Computed values

compound	space group	system	observed	functional	remark	result
chalcopyrite ZnSnP₂	I-42d	-	formation enthalpy -0.224 eV/atom	r2SCAN+rVV10, corrected for spin-orbit coupling	-	enthalpy of formation -0.26 eV atom⁻¹
cubic BaZrO₃	-	structure relaxed at the r²SCAN level	band gap 5.0 eV (perovskite, powder, optical spectroscopy)	DD-r2SCANH with spin-orbit coupling	-	calculated band gap 5.57 eV
cubic SiB₆	-	-	volume 10.06 Å³/atom (diffraction)	AM05	-	volume 9.9 Å³/atom
skutterudite RhSb₃	-	-	-	vdW-DF3-opt2	-	shear modulus of a randomly oriented polycrystal 53.3 GPa; orientation-averaged Young's modulus 134 GPa; ν_iso 0.258; C11 180 GPa; C12 48.3 GPa; C13 48.3 GPa
orthorhombic ZnSiN₂	Pna2₁	-	a = 5.246, b = 6.28, c = 5.022 Å (powder XRD, on the paper's own axes)	revPBE	-	lattice constant a 5.308 angstrom; lattice parameter b 6.344 angstrom; unit cell dimension c 5.095 angstrom
hexagonal MnPtGa	P6₃/mmc	-	a = 4.328, c = 5.576 Å (diffraction)	PBE	-	lattice constant a 4.344 angstrom; unit cell dimension c 5.531 angstrom
Fe3Al	Fm-3m	-	ordered moment 1.5 μB (for Fe)	MS2	-	spin contribution to the Fe magnetic moment 2.24 μ_B
Cu6 La4 Mn1 S10	P-1	-	-	r2SCAN+D3	D3 may have made this false; in its own antiferromagnetic order	net magnetization 0.00 Bohr magnetons per atom
scheelite-type PbWO4	I41/a	-	a = 5.462, c = 12.048 Å (PbWO4-I, scheelite type)	PBE0	-	lattice constant a 5.498 angstrom; unit cell dimension c 12.105 angstrom
CuH	P63mc	-	-	HSE06+D3	-	C33 181 GPa; C44 43.9 GPa; C66 39.9 GPa
L21 Co₂VGa	-	-	a = 5.786 Å (298 K)	rVV10	-	lattice constant a 5.788 angstrom
Na2Mg(CO3)2	R-3	-	-	HSEsol	-	calculated direct band gap 6.70 eV
wurtzite ZnS	P6₃mc	-	ZnS (phase not stated): electronic permittivity 5.13	PBEsol	-	high-frequency dielectric constant ε∞ 6.02
Fe2 Lu1 O4	R-3m	-	a = 3.44, c = 25.3 Å (rhombohedral layered, 300 K, hexagonal setting, diffraction)	RPBE	-	lattice constant a 3.463 angstrom; unit cell dimension c 25.623 angstrom
RbPb2Br5	I4/mcm	on the r2SCAN+rVV10 structure	optical gap 3.47 eV (polarized optical absorption edge)	r2SCAN0	-	calculated direct band gap 4.92 eV
EuF3	Pnma	-	volume 12.74 Å³/atom (diffraction)	optB86b-vdW	-	volume 12.8 Å³/atom
tetragonal scheelite BiVO4	I41/a	-	-	r2SCAN	-	calculated band gap 2.38 eV
Ag1 Ti2	I4/mmm	-	-	rVV10	-	volume 17.5 Å³/atom
Cs1 O8 Te3 Y1	R-3	structure relaxed at the r²SCAN level	-	HSE06 with spin-orbit coupling	-	calculated band gap 4.62 eV
A15 V₃Ga	Pm-3n	-	-	LDA	-	net magnetization 0.00 Bohr magnetons per atom
Cu3 K1 S2	C2/m	-	band gap 1.46 eV (powder, UV-vis absorption)	HSE06	-	calculated direct band gap 1.58 eV
spinel-type K₂Cd(CN)₄	-	-	volume 24.06 Å³/atom (diffraction)	revPBE	-	volume 27.1 Å³/atom
cubic CsPbCl₃	Pm-3m	structure from r2SCAN with the rVV10 vdW correction	-	r2SCAN0	-	calculated direct band gap 3.55 eV
As2 Zn3	P4₂/nmc	-	a = 8.32, c = 11.76 Å (Zn3P2 type)	r2SCANh	-	lattice constant a 8.325 angstrom; unit cell dimension c 11.709 angstrom
columbite-type NiNb₂O₆	-	-	-	r2SCAN0	-	enthalpy of formation -2.75 eV atom⁻¹
elpasolite Cs₂NaBiCl₆	-	structure from r2SCAN with the rVV10 vdW correction	optical gap 3.42 eV (UV-vis absorption)	G0W0 and the Bethe-Salpeter equation, for the lowest exciton, which may be dark or indirect	estimated for the indirect exciton, with the direct one at 5.34 eV	calculated optical energy gap 5.13 eV
cubic TlI	-	-	TlI (Cmcm): band gap 2.79 eV	LDA	-	calculated band gap 1.09 eV
beta-Ti3Au	Pm-3n	-	-	LAK	-	spin contribution to the Ti magnetic moment 0.00 μ_B
O4 V1 Y1	I4₁/amd	-	optical gap 4.0 eV (absorption edge, approximate)	vdW-DF3-opt2	-	calculated direct band gap 2.88 eV
Cd1 P2 Si1	I-42d	-	Debye temperature 282 K (chalcopyrite)	optB86b-vdW	-	longitudinal sound speed 5.75 km/s; shear-wave speed 3.14 km/s; Debye temperature 372 K
A15 Nb3Sn	Pm-3n	-	Young's modulus 130 GPa (A15, polycrystal, 300 K, reacted layer, about 1-2 at.% Cu, slightly Sn-poor, vibrating reed), C11 253.8 GPa (single crystal, 300 K, 24.5 at.% Sn, ultrasonic), C12 112.4 GPa (single crystal, 300 K, ultrasonic velocity)	vdW-DF-cx	-	shear modulus of a randomly oriented polycrystal 36.5 GPa; orientation-averaged Young's modulus 102 GPa; ν_iso 0.404; C11 237 GPa; C12 147 GPa; C13 147 GPa
CoGa3	P42/mnm	-	a = 6.237, c = 6.435 Å (diffraction)	AM05	-	lattice constant a 6.166 angstrom; unit cell dimension c 6.348 angstrom